| formula | symmetry | system | experiment | theory | remark | result |
|---|---|---|---|---|---|---|
| AgIn3As2S2 | P-4m2, tetragonal | 1.5 GPa | - | MN15 | - | calculated Eg^dir 2.059 eV |
| YAgSSe | R-3m, rhombohedral | - | - | DFT-HSE06 | - | calculated Eg^dir 2.533 eV; orientationally averaged effective hole mass (harmonic average) 1.009 m_e |
| SnF2 | C2/m | - | - | DFT-HSE06 | - | calculated Eg^dir 3.254 eV |
| CuAlCl4 | I-4, tetragonal | - | CuAlCl4 (P-42c): optical gap = 4.3 eV (powder, diffuse reflectance edge) | DSH | - | calculated Eg^dir 7.415 eV |
| Zn3S2Te | I-4m2, tetragonal | -1.5% [001] uniaxial strain, lateral dimensions fixed | - | DFT-HSE06 | - | calculated Eg^dir 2.277 eV |
| Sc5AgS8 | F-43m | - | - | B1WC | - | calculated Eg^dir 2.431 eV |
| LiSn2I5 | C2, monoclinic | - | - | DFT-PBEsol | - | calculated Eg^dir 1.279 eV |
| SrZnAsI | R-3m, rhombohedral | with the lattice vectors of CaZnAsI | - | r2SCAN0 | - | calculated Eg^dir 2.369 eV |
| Cs2Na2ZrS3Se | P1, triclinic | - | - | DFT-HSE06 | - | calculated Eg^dir 4.030 eV |
| ScBi2SbS6 | P1, triclinic | uniaxial strain ∥ [001]: +2.4% | - | DD-RSH-CAM | - | calculated Eg^dir 2.581 eV |
| Ba2MgO3 | P-3m1, trigonal | - | - | PBE0 | - | calculated Eg^dir 4.452 eV |
| AlO | Immm | - | - | DFT-HSE06 | - | calculated Eg^dir 3.291 eV |
| Cs2ZrF6 | P-3m1, trigonal | with the lattice vectors of Cs2TiF6 | - | MN15-L | - | calculated Eg^dir 7.952 eV |
| rock salt BaO | - | under biaxial strain of +1% in the (001) plane | unstrained BaO (NaCl type, Fm-3m): smallest direct gap = 3.98 eV (single crystal, 2 K, direct gap at X point) | DD-r2SCANH | - | calculated Eg^dir 4.107 eV |
| SrCd3O4 | Pm-3m, cubic | - | - | DFT-HSE06 | - | calculated Eg^dir 1.685 eV |
| CdGeN2 | I-42d, tetragonal | (001) in-plane biaxial strain of +1.6%, no out-of-plane cell relaxation | - | DFT-HSE06 | - | calculated Eg^dir 1.836 eV |
| Sr2H4SeS3 | Cm, monoclinic | uniaxial strain ∥ [001]: -2% | - | evGW0@PBEsol | - | calculated Eg^dir 5.442 eV |
| GaAl5N6 | P3m1, trigonal | uniaxial strain ∥ [0001]: -2% | - | DFT-r2SCAN | - | calculated Eg^dir 3.994 eV |
| ZnZrF6 | R-3, rhombohedral | uniaxial strain ∥ [0001]: +0.8% | - | DFT-HSE06 | - | calculated Eg^dir 8.776 eV |
| Na2Li2CaP2 | R-3m | - | - | DFT-HSE06 | - | calculated Eg^dir 2.068 eV |
| InGaSTe2 | Cc, monoclinic | under biaxial strain of -0.5% in the (001) plane | - | DFT-r2SCAN | - | calculated Eg^dir 1.740 eV |
| B3AlN3As | Cm, monoclinic | - | - | HISS | doubtful | calculated Eg^dir 0.856 eV |
| SrAl2O4 | P21/m, monoclinic | - | SrAl2O4 (P21): optical gap = 6.5 eV (onset of fundamental absorption in VUV spectra) | r2SCAN0 | - | calculated Eg^dir 7.612 eV |
| Sn2Ge3S2Te3 | Cm | - | - | BEEF-vdW | doubtful: it relaxed to a cell whose proportions differ from the given one's by over 8% | calculated Eg^dir 0.787 eV |
| Ba2LaTaO6 | R-3 | -3% biaxial strain in the (0001) plane, other dimensions held | - | vdW-DF2 | - | calculated Eg^dir 3.878 eV |
| RbMg4Sb3 | P4/mmm, tetragonal | 8 GPa | - | DFT (LDA) | - | calculated Eg^dir 0.449 eV |
| Pb2Sn2SeTe3 | R-3m, rhombohedral | - | - | B3LYP | - | calculated Eg^dir 1.010 eV |
| Fr2RhF5 | P4/mmm, tetragonal | (001) in-plane biaxial strain of -3%, no out-of-plane cell relaxation | - | DFT-HSE06 | - | calculated Eg^dir 2.600 eV; maximum site-projected spin moment 0.001 μ_B |
| Be2Hg2STe3 | Pmm2, orthorhombic | under biaxial strain of -1% in the (001) plane | - | DFT-HSE06 | - | calculated Eg^dir 0.924 eV; E(ε) − E(0) 1.202 meV atom⁻¹; average in-plane normal stress (+ tensile, − compressive) -0.751 GPa |
| AgCuZnGeSe4 | I-4, tetragonal | - | - | DFT-HSE06 | - | calculated Eg^dir 1.070 eV |
| NaLi2As | Fm-3m, cubic | with the lattice vectors of NaLi2Sb | - | DFT-r2SCAN | - | calculated Eg^dir 1.377 eV |
| Tl3In2Cl2Br3 | Cm | +1.2% biaxial strain in the (001) plane | - | DFT-HSE06 | - | calculated Eg^dir 2.573 eV; E(ε) − E(0) 0.772 meV atom⁻¹; average in-plane normal stress (+ tensile, − compressive) 0.283 GPa |